GaAlN2 [P3m1, No. 156]
functional: DFT-PBEsol
calculated smallest direct gap: 2.814 eV

α-cristobalite SiO2 [P41212], (001) surface, 8.9 Å film
functional: DFT-PBE
calculated band gap: 3.57 eV
observed: bulk SiO2 (phase not stated): band gap = 9.0 eV (indirect)

HfVSe4 [P2_1/c, No. 14], (001) surface plane, 8.9 Å thin film
functional: DFT (r2SCAN)
calculated band gap: 0.00 eV

α-SnO [P4/nmm, No. 129]
functional: DFT (LDA)
density of states within about 0.4 eV of the Fermi level: 0.061 states/eV per atom

galena (PbS), (001) surface plane, 9.0 Å thin film
functional: DFT-PBE
ionization potential: 4.51 eV
observed: PbS (Fm-3m): ionisation energy = 5 eV (photoemission threshold)

Ti3VAl2C2 [P3m1]
functional: r²SCAN+rVV10
density of states within about 0.4 eV of the Fermi level: 0.418 states/eV per atom

B2 YRh [Pm-3m], Ir substituting for Rh, 25% Ir
functional: DFT-PBEsol
lattice constant a: 3.383 Å
mean distance from the doped site to its 8 nearest neighbours: 2.929 Å
change in volume per atom: 0.011 %

TiSiGe [F222], (110) surface, 6.3 Å film
functional: DFT-PBEsol
work function: 4.70 eV

CoFe, (010) film, about 12 Å thick ({110} on the underlying cubic axes)
functional: DFT-PBEsol
magnetic moment: 2.19 μB/atom

calcite-type AlBO3, Zn incorporated on the B sublattice, 1-in-8 replacement
functional: DFT (r2SCAN)
net spin moment of the cell: 1 μB
largest spin moment on one atom: 0.183 μB

MgSiO3 [C2/m, No. 12]
functional: DFT-PBE
hole mass (harmonic mean over directions): 2.709 m_e

TiTaSi4 [P2_1/m, No. 11]
functional: DFT-PBE
density of states within about 0.4 eV of the Fermi level: 0.426 states/eV per atom

GaAlPAs [P3m1], neutral As interstitial, 36-atom cell, from the pure elements
functional: AM05
remark: doubtful: it includes the strain energy of another functional's geometry
formation energy: 3.00 eV

orthorhombic Mo2C
functional: SevenNet-l3i5 (machine-learned potential)
formation energy: -0.20 eV/atom
observed: formation enthalpy = -52.3 kJ/mol, or -0.181 eV/atom (orthorhombic, 298 K)

In2Ga4P3As3 [P1, No. 1]
functional: PET-OMat-S (machine-learned potential)
shear modulus (Hill average): 36.08 GPa
Young's modulus (Hill average): 90.43 GPa
Poisson's ratio (Hill average): 0.253
Vickers hardness (empirical estimate): 5.449 GPa
longitudinal speed of sound in a polycrystal: 4.794 km/s
transverse speed of sound in a polycrystal: 2.756 km/s

2H-PbI2 [P-3m1], sheet, 2 layers
functional: DFT (LDA)
electron affinity: 4.23 eV

GaSb, (11-20) slab, slab thickness of about 8 Å
functional: DFT (LDA)
lattice constant a: 7.022 Å
lattice constant b: 7.382 Å
mean distance to the nearest neighbour: 2.596 Å
height between the outermost atoms: 6.869 Å

WMoO6 [Pmn2_1, No. 31]
functional: DFT (LDA)
calculated band gap: 1.16 eV

CrIBr2, sheet
functional: WC
largest spin moment on one atom: 2.753 μB

beta-SbO2, (110) surface plane, 10.1 Å thin film
functional: DFT-PBE
remark: doubtful: it includes the strain energy of another functional's geometry
surface energy: 1.09 J/m2

TaWS4 [P-6m2]
functional: DFT (LDA)
remark: doubtful: it includes the strain energy of another functional's geometry
formation energy: -1.12 eV/atom

CoPI [Pca2_1, No. 29], freestanding sheet, 1-layer slab
functional: MACE-MPA-0 (machine-learned potential)
remark: doubtful: it includes the strain energy of another functional's geometry
formation energy: -0.17 eV/atom

NbW [Cmme, No. 67]
functional: DFT-PBE
volume: 17.0 Å³/atom

Mg3Zn3Se5O [R3], neutral Zn vacancy (site 1 of 3), 24-atom cell
functional: DFT (r2SCAN)
largest spin moment on one atom: 0.336 μB

L11 PtCu [R-3m], (10-10) surface, 5.5 Å film
functional: DFT-PBE
mean distance to the nearest neighbour: 2.594 Å
distance between the film's outermost nuclei: 4.582 Å
shortest distance between two atoms: 2.556 Å

In3Ga2AlAs6 [P3m1], Te substituting for As (site 6 of 6), 1 in 18
functional: DFT-PBEsol
remark: doubtful
substitution energy: 0.57 eV

Sn4Se5S3 [Cm, No. 8], freestanding sheet, 3-layer stack
functional: DFT (LDA)
remark: doubtful
electron effective mass: 0.32 m_e

Ti4CN [Cmmm], (100) surface, 14.1 Å film
functional: DFT-PBE
density of states within about 0.2 eV of the Fermi level: 0.802 states/eV per atom

TiPI [P3m1, No. 156], freestanding sheet, 2-layer stack
functional: hybrid DFT (HSE06)
remark: doubtful: the step to a band edge, which was taken from another method's bands, may not hold here
calculated smallest direct gap: 0.651 eV

ZrSSe [P3m1], neutral S vacancy, 27-atom cell
functional: PBE+D3(BJ)
calculated widest gap near the Fermi level: 0.747 eV
calculated gap between filled and empty levels: 0.000 eV
observed: undoped ZrSSe (alloy, P-3m1): band gap = 1.32 eV (optical absorption)

α-PbO2-type GeO2
functional: DFT-PBEsol
volume: 9.3 Å³/atom
observed: GeO2 (P42/mnm): volume = 9.21 Å³/atom (diffraction)

GaAl4P4As [R3m]
functional: PET-MAD-S 1.6+D3(BJ) (machine-learned potential)
bulk modulus: 79 GPa